First-principles data

According to DFT-r2SCAN, Cd2ZrScBi2 (P-4m2) has an average volume per atom of 25.8 Å^3/atom.

At the PET-OMat-S (machine-learned potential) level, the neutral P vacancy (V_P) (4-fold site) in Ca2MgPt7P3 (I-4m2) (supercell size: 26 atoms, reference: pure elements) shows a defect formation enthalpy ΔHf of 2.85 eV.

At the DFT-PBEsol level, LaBi2Sb2 (Cmcm) shows a length of lattice vector a of 4.480 Å, a unit-cell parameter b of 27.45 Å, a cell length c of 4.737 Å, a density ρ of 9.128 g/cm^3, a mean nearest-neighbor separation of 3.258 Å and a minimum nearest-neighbour distance of 3.226 Å.

At the DD-r2SCANH level, CaV2O6 (C2/m) shows a computed width of the largest electronic gap close to EF of 5.730 eV and a computed highest occupied to lowest unoccupied eigenvalue gap of 5.730 eV.

According to DFT (LDA), substitutional Nb on the Pt site (Nb_Pt) in PtS (P42/mmc) (1/16 substitution) (remark: doubtful) has a total magnetic moment per cell of 0.248 μB and a max. atomic spin moment ms of 0.129 μB.

At the DFT-HSE06 level, substitutional Mo on the Cr site (Mo_Cr) (6-fold site) in Cr3AgO8 (P-1) (1/9 substitution) shows a computed width of the largest electronic gap close to EF of 1.098 eV, a computed highest occupied to lowest unoccupied eigenvalue gap of 0.895 eV, a total magnetic moment per cell of 9 μB and a max. atomic spin moment ms of 2.560 μB.

According to DFT (LDA), the (001) surface plane of Ca3Ir2Zn3 (Cmcm) (22.2-Å-thick slab) has a D(E) averaged from about 0.2 eV below to about 0.2 eV above EF of 0.302 states/eV per atom.

As measured, TiO2 (Pbcn) has a band gap of 3.18 eV (powder, nanostructure, valence-loss EELS and UV-VIS diffuse reflectance). At the optB86b-vdW level, columbite TiO2 shows a computed width of the largest electronic gap close to EF of 2.648 eV and a computed highest occupied to lowest unoccupied eigenvalue gap of 2.648 eV.

At the DFT-r2SCAN level, the (110) surface plane of ZrTi4Mn (C2/m) (7.8-Å-thick slab) (remark: doubtful: the cells may differ in a second way, such as a distortion that only some of them made, so their differences needn't come from the stated change) shows an electron work function of 3.86 eV.

According to DFT-r2SCAN, orthorhombic AgGaSe2 has an electron effective mass m* of 0.10 m₀.

According to DFT-r2SCAN, a neutral Ag-on-Mg antisite in MgAg2Cu (I-4m2) (36-atom cell) has a D(E) averaged from about 0.4 eV below to about 0.4 eV above EF of 0.277 states/eV per atom.

According to DFT-r2SCAN, Ag substituting for Rh in ScMnRh2 (P4/mmm) (1 in 16) has a length of lattice vector a of 4.392 Å, a cell length c of 3.182 Å, an average bond length at the dopant site (8 nearest neighbors) of 2.776 Å and a ΔV/V (per-atom volumes) of 1.139 %.

According to DFT (LDA), TiRu2NiAlSi (I4mm) (remark: doubtful: it includes the strain energy of another functional's geometry) has an E_mix (ref. TiRu2NiAl2 and TiRu2NiSi2, both P4mm) of -33.61 meV/atom.

At the GW (G0W0 from r2SCAN) level, MgCdZn4O6 (P3) shows a computed width of the largest electronic gap close to EF of 1.970 eV and a computed highest occupied to lowest unoccupied eigenvalue gap of 1.970 eV.

According to r2SCAN+SOC, a neutral Sc-on-Ru antisite (Sc_Ru) in ScRuGa (P-62m) (periodic cell with 27 atoms) has a D(E) averaged from about 0.4 eV below to about 0.4 eV above EF of 0.538 states/eV per atom.

At the DFT-r2SCAN level, Cl substituting for Br in RbKPdBr4 (Pmmm) (1 in 16) shows a substitution energy of -0.27 eV.

At the DFT-r2SCAN level, Ga2S5 (I4/m) shows a ΔHf of -0.43 eV atom⁻¹.

When undoped TiS3 (P21/m) is measured, the band gap is 1.3 eV. At the HSE06+D3(BJ) level, substitutional Mo on the Ti site (Mo_Ti) in TiS3 (P21/m) (1/8 substitution) shows a computed width of the largest electronic gap close to EF of 0.858 eV and a computed highest occupied to lowest unoccupied eigenvalue gap of 0.858 eV.

According to PBEsol+SOC, the (010) surface plane of CaMn2Bi2 (P21/m) (4.0-Å-thick slab) (remark: not the ground state) has a net spin moment of 1.59 μB/atom.

According to DFT-r2SCAN, a (101) film of EuRu2As2 (about 8 Å thick, with Si for the outermost As) has a net spin moment of 1.38 μB/atom.

At the DFT-r2SCAN level, W substituting for Nb in Nb3Cr3C (Fd-3m) (1 in 12) shows a length of lattice vector a of 11.47 Å, an average bond length at the dopant site (2 nearest neighbors) of 2.126 Å and a ΔV/V (per-atom volumes) of -0.750 %.

According to DFT-PBEsol, Sn substituting for Nb in TaNbC2 (P-6m2) (1 in 8) (remark: doubtful) has a D(E) averaged from about 0.4 eV below to about 0.4 eV above EF of 0.351 states/eV per atom.

At the DFT-PBEsol level, the (001) surface plane of beta-LiAlH4 (7.8-Å-thick slab) shows a CBM depth below vacuum of 2.40 eV.

At the HSE12 level, a sheet of BiSeBr (P63mc) (4 layers) (remark: doubtful) shows a CBM depth below vacuum of 5.82 eV.